## Se4W3 [#176], at the lattice parameters of Nb3Se4
PET-OMat-S (machine-learned potential) results
G_Hill: 31.44 GPa
Young's modulus (Voigt–Reuss–Hill average): 77.99 GPa
elastic stiffness coefficient c11: 82.93 GPa
elastic stiffness coefficient c12: 23.11 GPa
elastic stiffness coefficient c13: 31.56 GPa
elastic stiffness coefficient c33: 122.2 GPa

## CoNi2Hg [P4/mmm]
WC results
formation energy from the elements: 0.1 eV atom⁻¹

## P2Te3 [C2/m]
r2SCAN+D3(BJ) results
average P-site bond length (6 nearest neighbors): 2.791 Å

## wolframite-type MoNiO4
LDA+U results
magnetic moment: 0.3 μ_B/atom

## Ag2GeO4Pb [#23], at 12 gigapascals
SCAN results
electron effective mass m*: 0.70 m_0

## Li2Ba7Pb2P12O40 [P-1]
HSE06 results
mean atomic volume: 15 Å^3/atom
observed: volume = 14.33 Å³/atom (296 K, diffraction)

## CdPb5Te6 [#164], at 2 gigapascals
HSE06 results
theoretical band gap E_g: 0.9 eV

## VRh [Cmmm], -2% biaxial strain in the (001) plane
PET-OMat-S (machine-learned potential) results
strain-induced change in total energy: 13.52 meV per atom
mean in-plane stress (negative in compression): -8.038 GPa

## NbPV2 [#63]
PBEsol+DMFT results
largest persistent d-electron local moment in the paramagnet: 0.173 μB
maximum short-time (τ = 0) d-shell moment: 1.841 μB
mass enhancement m*/m: 1.220

## Al6TeO12 [R-3]
PBEsol results
electron effective mass m*: 0.54 m_0

## CoMoRu3Ti3 [#99], (100) in-plane biaxial strain of +2%
HSEsol results
theoretical band gap E_g: 0.0 eV

## Y3Al3In2N8 [P2/m], on the lattice of Y3Sc3In2N8
LAK results
electron effective mass m*: 0.22 m_0

## AlCaInSe4 [#82], (100) in-plane biaxial strain of -2%
SevenNet-l3i5+D3(BJ) (machine-learned potential) results
strain-induced change in total energy: 3.478 meV per atom
mean in-plane stress (negative in compression): -1.028 GPa

## AsCaCd [#12]
OFR2 results
mean atomic volume: 25 Å^3/atom

## C2CdGe3 [#156]
PET-OMat-S (machine-learned potential) results
incompressibility: 74 GPa

## C2GaW3 [#194], at 12 gigapascals
MS2 results
mean density of states in a window of roughly ±0.4 eV centred on E_F: 0.587 states/eV per atom

## Ga4GePb4S12 [#114], (001) in-plane biaxial strain of +2.4%
r2SCAN results
strain-induced change in total energy: 5.467 meV per atom
mean in-plane stress (negative in compression): 1.417 GPa

## MgS2Zr [#194]
SOGGA11 results
remark: doubtful: the gap is so narrow that the bands may be inverted
directionally averaged hole effective mass (harmonic mean): 0.367 m_0

## ZrNbO4 [R-3m], +1% uniaxial strain along [0001]
r2SCAN results
mean density of states in a window of roughly ±0.2 eV centred on E_F: 1.062 states/eV per atom
strain-induced change in total energy: 0.362 meV per atom
uniaxial stress (+ tensile, − compressive): 1.228 GPa

## LiLu2O6Os [#14]
PBEsol results
formation energy from the elements: -2.5 eV atom⁻¹

## Mo8Ta [#139]
TASK results
theoretical band gap E_g: 0.0 eV

## cubic Laves phase Co2Ta
PBEsol+SOC results
magnetic moment: 0.2 μ_B/atom

## thortveitite-type In2O7Si2, +2% [001] uniaxial strain, lateral dimensions fixed
PBEsol results
strain-induced change in total energy: 3.054 meV per atom
uniaxial stress (+ tensile, − compressive): 4.493 GPa

## Co5Ge6NiZr [#35], (010) in-plane biaxial strain of -1%
MACE-MPA-0 (machine-learned potential) results
strain-induced change in total energy: 3.115 meV per atom
mean in-plane stress (negative in compression): -3.803 GPa